First-principles data

Calculations on Ga2AlBAs4 in P3m1 (-4.5% uniaxial strain along [1-100]) with GFN1-xTB (tight binding) yield a volume of 20 Å³ per atom.

With PBEsol, we obtain for zirconium germanate in I4̄m2, no. 119 (at 2 GPa) a lattice constant a of 3.806 Å, a lattice constant c of 10.21 Å, a density of 5.117 g/cm³, a mean distance to the nearest neighbour of 1.924 Å, a shortest distance from O to its first shell of neighbours of 1.883 Å and a longest distance from O to its first shell of neighbours of 2.424 Å.

Calculations on Pb₃SnO in Pm3̄m, no. 221 with optB86b-vdW yield a bulk modulus of 60 GPa.

Calculations on PbHfS₃ in Pnma, no. 62 (-0.5% uniaxial strain along [010]) with SevenNet-l3i5 (machine-learned potential) yield an energy relative to the unstrained cell of 0.145 meV/atom and a uniaxial stress, positive in tension of -0.373 GPa.

With LDA, we obtain for Ba₂ZrTiO₆ in Amm2, no. 38 a theoretical band gap of 2.7 eV. When Ba2ZrTiO6 (alloy, Pm-3m) is measured, the band gap is 3.3 eV (diffuse reflectance).

With HSE06@PBE, we obtain for Cs₄Au₆S₅ in P31m, no. 157 (-1.5% uniaxial strain along [11-20]) a theoretical band gap of 3.1 eV.

Calculations on Sn₂SSe₂Te in P3m1, no. 156 with HSE06 yield a theoretical band gap of 0.0 eV.

Calculations on Mg₅Co₉P₇ in P6̄, no. 174 with RPBE yield a theoretical band gap of 0.0 eV.

With PBEsol, we obtain for Ca₂Al₃As₃ in P4mm, no. 99 a density of states within about 0.2 eV of the Fermi level of 0.247 states/eV per atom.

With PET-MAD-S 1.6 (machine-learned potential), we obtain for ordered Hf₀.₂₅Zr₀.₇₅N in P4/mmm, no. 123 a shear modulus (Hill average) of 132.1 GPa, a Young's modulus (Hill average) of 328.1 GPa, an elastic constant C11 of 377.8 GPa, an elastic constant C12 of 183.8 GPa, an elastic constant C13 of 74.43 GPa and an elastic constant C33 of 484.2 GPa.

Calculations on cubic SrTiO3 in Pm-3m with PET-OMat-S (machine-learned potential) yield a shear modulus (Hill average) of 107.5 GPa, a Young's modulus (Hill average) of 266.0 GPa, an elastic constant C11 of 311.6 GPa, an elastic constant C12 of 97.56 GPa, an elastic constant C44 of 107.8 GPa and a Poisson's ratio (Hill average) of 0.237. Experiment gives it a shear modulus of 116.8 GPa, a Young's modulus of 285 GPa, a C11 of 319 GPa (cubic perovskite, 298 K), a C12 of 102.5 GPa (cubic, single crystal), a C44 of 121.5 GPa (cubic, single crystal, 298 K) and a Poisson's ratio of 0.226 (perovskite, 298 K, Hill average of single-crystal elastic constants, ultrasonic pulse).

Calculations on CdSn₅Se₆ in Cmm2, no. 35 (+0.5% uniaxial strain along [010]) with LDA yield a density of states within about 0.4 eV of the Fermi level of 0.186 states/eV per atom.

With PET-OMat-S (machine-learned potential), we obtain for Hf₄CN₃ in R3̄m, no. 166 (+2% uniaxial strain along [0001]) an energy relative to the unstrained cell of 4.861 meV/atom and a uniaxial stress, positive in tension of 6.516 GPa.

Calculations on Ti₄AlN₃ MAX phase (+3% uniaxial strain along [0001]) with PET-MAD-S 1.6+D3(BJ) (machine-learned potential) yield a volume of 11 Å³ per atom. As measured, unstrained Ti4AlN3 (P63/mmc) has a volume of 11.33 Å³/atom (diffraction).

Calculations on In₂GaAlSe₆ in R3, no. 146 (-1.5% uniaxial strain along [11-20]) with PBE yield a mean transverse strain of 0.534 %.

With r2SCAN, we obtain for SiSSe in P3m1, no. 156 a theoretical band gap of 0.9 eV.